Task: estimate the GGA-PBE result for GaAlSe3 (Cc).
Answer: unit-cell edge length a 11.94 Å, lattice parameter b 6.834 Å, cell parameter along the c axis 7.468 Å, theoretical density 4.233 g/cc, average distance from each atom to its closest neighbor 2.396 Å and lattice angle β of the conventional cell 120.8 deg

Q: What does r²SCAN give for chalcopyrite magnesium germanium diarsenide?
A: The unit-cell edge length a is 5.957 Å, the cell parameter along the c axis is 11.11 Å, the theoretical density is 4.158 g/cc, the average distance from each atom to its closest neighbor is 2.482 Å and the mean interatomic distance between arsenic and its 4 nearest neighbouring atoms is 2.525 Å.

Q: What does PBE+D3(BJ) give for a 2D sheet of PbTl2GeTe2 (bilayer, 180° twist, Te on top of Te)?
A: The unit-cell edge length a is 4.461 Å, the average distance from each atom to its closest neighbor is 2.813 Å, the z_max − z_min of the atomic positions is 22.38 Å and the centre-to-centre interlayer spacing is 13.09 Å.

When NiGe (Pnma) is measured, a = 5.381, b = 3.428, c = 5.811 Å (diffraction, on the paper's own axes).
Q: What does GGA-PBE give for orthorhombic nickel monogermanide?
A: The unit-cell edge length a is 5.400 Å, the lattice parameter b is 3.476 Å, the cell parameter along the c axis is 5.847 Å, the theoretical density is 7.949 g/cc, the average distance from each atom to its closest neighbor is 2.355 Å and the mean interatomic distance between nickel and its 10 nearest neighbouring atoms is 2.587 Å.

Q: What does r²SCAN give for HfZr3N4 (Cmmm)?
A: The unit-cell edge length a is 6.469 Å, the lattice parameter b is 9.141 Å, the cell parameter along the c axis is 3.228 Å, the theoretical density is 8.842 g/cc, the average distance from each atom to its closest neighbor is 2.264 Å and the mean interatomic distance between nitrogen and its 6 nearest neighbouring atoms is 2.285 Å.

In the lab, LaAlO3 (Pm-3m) shows a = 3.792 Å (cubic, cubic cell). In the lab, LaAlO3 (perovskite, R-3c) shows a density of 6.532 g/cm³ (from unit-cell volume).
Task: estimate the GGA-PBE result for cubic lanthanum aluminum oxide (Pm-3m).
Answer: unit-cell edge length a 3.811 Å, theoretical density 6.418 g/cc, average distance from each atom to its closest neighbor 2.063 Å and mean interatomic distance between aluminum and its 6 nearest neighbouring atoms 1.905 Å

Task: estimate the PBE+D3(BJ) result for a 2D sheet of InGaS2 (bilayer, 180° twist, S above a hollow site).
Answer: unit-cell edge length a 3.728 Å, average distance from each atom to its closest neighbor 2.447 Å, z_max − z_min of the atomic positions 12.83 Å and centre-to-centre interlayer spacing 7.884 Å

Q: What does rev-vdW-DF2 give for a sheet of PbSe (two layers, parallel, Pb over Se)?
A: The unit-cell edge length a is 4.035 Å, the average distance from each atom to its closest neighbor is 2.811 Å, the z_max − z_min of the atomic positions is 6.901 Å and the centre-to-centre interlayer spacing is 5.328 Å.

Task: estimate the GGA-PBE result for CdHg2STe2 (P3m1).
Answer: unit-cell edge length a 4.531 Å, cell parameter along the c axis 11.12 Å, theoretical density 6.723 g/cc, average distance from each atom to its closest neighbor 2.733 Å and mean interatomic distance between cadmium and its 4 nearest neighbouring atoms 2.736 Å

Q: What does PBE+D3(BJ) give for a 2D sheet of ZrSSe (180°-twisted bilayer, S-on-Se stacking)?
A: The unit-cell edge length a is 3.690 Å, the average distance from each atom to its closest neighbor is 2.598 Å, the z_max − z_min of the atomic positions is 9.511 Å and the centre-to-centre interlayer spacing is 6.460 Å.

Q: What does PBE+D3(BJ) give for a 2D sheet of MoSSe (parallel bilayer, S-on-Se stacking)?
A: The unit-cell edge length a is 3.214 Å, the average distance from each atom to its closest neighbor is 2.446 Å, the z_max − z_min of the atomic positions is 10.07 Å and the centre-to-centre interlayer spacing is 6.824 Å.

Q: What does PBE+D3(BJ) give for a 2D sheet of Sb2Se2Te (bilayer, 180° twist, Se on top of Se)?
A: The unit-cell edge length a is 4.084 Å, the average distance from each atom to its closest neighbor is 2.906 Å, the z_max − z_min of the atomic positions is 16.77 Å and the centre-to-centre interlayer spacing is 9.792 Å.

Task: estimate the rVV10 result for a sheet of SnBiSbTe4 (two layers, parallel, Te over Bi).
Answer: unit-cell edge length a 4.443 Å, average distance from each atom to its closest neighbor 3.134 Å, z_max − z_min of the atomic positions 25.82 Å and centre-to-centre interlayer spacing 14.45 Å

As measured, BaSnO3 (Pm-3m) has a = 4.116 Å (cubic perovskite) and a density of 7.24 g/cm³.
Q: What does GGA-PBEsol give for cubic BaSnO3 (Pm-3m)?
A: The unit-cell edge length a is 4.122 Å, the theoretical density is 7.209 g/cc, the average distance from each atom to its closest neighbor is 2.232 Å and the mean interatomic distance between tin and its 6 nearest neighbouring atoms is 2.061 Å.

Experimentally, CaIr2 (Fd-3m) has a = 7.545 Å (C15).
Q: What does GGA-PBEsol give for cubic Laves phase CaIr2?
A: The unit-cell edge length a is 7.491 Å, the theoretical density is 13.42 g/cc, the average distance from each atom to its closest neighbor is 2.801 Å and the mean interatomic distance between calcium and its 16 nearest neighbouring atoms is 3.140 Å.

Task: estimate the PBE+D3(BJ) result for a 2D sheet of platinum(IV) selenide (two stacked monolayers, same orientation, selenium above deeper-lying selenium).
Answer: unit-cell edge length a 3.731 Å, average distance from each atom to its closest neighbor 2.518 Å, z_max − z_min of the atomic positions 7.614 Å and centre-to-centre interlayer spacing 4.985 Å